{"formula": "YScInN3", "sg": "Imm2, #44", "xc": "PBE", "cell volume per atom [Å^3/atom]": 13.1}
{"formula": "Nb2O5", "sg": "Pmmn, #59", "xc": "SevenNet-l3i5 (machine-learned potential)", "cell volume per atom [Å^3/atom]": 14.7, "experiment": "Nb2O5 (C2/c): volume 11.91 Å³/atom (diffraction)"}
{"formula": "NbRuB", "sg": "P-62m, #189", "case": "uniaxial [11-20] strain of -3%", "xc": "PBE", "cell volume per atom [Å^3/atom]": 12.2}
{"formula": "Fe7Pt", "sg": "Im-3m", "xc": "LAK", "cell volume per atom [Å^3/atom]": 13.1}
{"formula": "BaSrTi2O6", "sg": "Fm-3m, #225", "case": "uniaxial [001] strain of -3%", "xc": "PBE", "cell volume per atom [Å^3/atom]": 12.5}
{"formula": "PbS", "sg": "P6_3/mmc, #194", "xc": "MS2", "cell volume per atom [Å^3/atom]": 32.1, "experiment": "PbS (Fm-3m): volume 25.91 Å³/atom (150 K, diffraction)"}
{"formula": "AlBSb2", "sg": "P-6m2, #187", "xc": "r²SCAN+rVV10", "cell volume per atom [Å^3/atom]": 29.9}
{"formula": "In5PNSb3", "sg": "R3m, #160", "xc": "PBEsol", "cell volume per atom [Å^3/atom]": 28.6}
{"formula": "ordered PbSe0.25Te0.75", "sg": "R-3m, #166", "case": "uniaxial [11-20] strain of +3%", "xc": "PBE", "cell volume per atom [Å^3/atom]": 34.3}
{"formula": "ordered MoS0.75Se1.25", "sg": "P3m1, #156", "case": "ordering with P3m1 symmetry, 25% of pairs unlike", "xc": "PET-MAD-S 1.6+D3(BJ) (machine-learned potential)", "cell volume per atom [Å^3/atom]": 19.5}
{"formula": "Ruddlesden-Popper Sr2ZrO4", "case": "at 4 gigapascals", "xc": "rigid-ion Morse (force field)", "cell volume per atom [Å^3/atom]": 15.4}
{"formula": "Mg5S4Se", "sg": "I-4m2", "xc": "PET-OMAD-S (machine-learned potential)", "cell volume per atom [Å^3/atom]": 23.2}
{"formula": "ordered Sn0.25Ge0.375Si0.375", "sg": "P3m1, #156", "case": "at 2 gigapascals", "xc": "LDA", "cell volume per atom [Å^3/atom]": 22.8}
{"formula": "TiIrO3", "sg": "R3", "xc": "PET-OMat-S (machine-learned potential)", "cell volume per atom [Å^3/atom]": 11.0}
{"formula": "ThB2C", "sg": "R-3m, #166", "xc": "PBEsol", "cell volume per atom [Å^3/atom]": 12.1}
{"formula": "ZnSiN2", "sg": "R3m, #160", "xc": "LDA", "cell volume per atom [Å^3/atom]": 10.2}
{"formula": "CuAu-type Ga0.5In0.5As", "case": "+1% (001) biaxial strain", "xc": "PET-OMat-S (machine-learned potential)", "cell volume per atom [Å^3/atom]": 27.0}
{"formula": "WMoS4", "sg": "P-6m2", "case": "-2.4% biaxial strain in the (0001) plane", "xc": "GFN1-xTB (tight binding)", "remark": "doubtful: it relaxed to a cell whose proportions differ from the given one's by over 8%", "cell volume per atom [Å^3/atom]": 16.6}
{"formula": "TaBi2SbO10", "sg": "P4mm, #99", "case": "at 3 gigapascals", "xc": "WC", "cell volume per atom [Å^3/atom]": 20.5}
{"formula": "TiWCP", "sg": "P-6m2, #187", "case": "uniaxial [0001] strain of -0.5%", "xc": "PBE", "cell volume per atom [Å^3/atom]": 12.6}
{"formula": "Ta3NbN4O4", "sg": "Cm, #8", "case": "-1% (100) biaxial strain", "xc": "r2SCAN", "cell volume per atom [Å^3/atom]": 13.4}
{"formula": "Ba2SnTiO6", "sg": "P4/mmm, #123", "case": "+1.5% (001) biaxial strain", "xc": "PBE", "cell volume per atom [Å^3/atom]": 14.2}
{"formula": "NaF", "sg": "Pm-3m", "xc": "PW91", "cell volume per atom [Å^3/atom]": 11.6, "experiment": "NaF (Fm-3m): volume 12.49 Å³/atom (341 K, diffraction)"}
{"formula": "rock salt KCl", "sg": "Fm-3m, #225", "xc": "PBEsol+D3", "cell volume per atom [Å^3/atom]": 30.5, "experiment": "volume 30.94 Å³/atom (diffraction)"}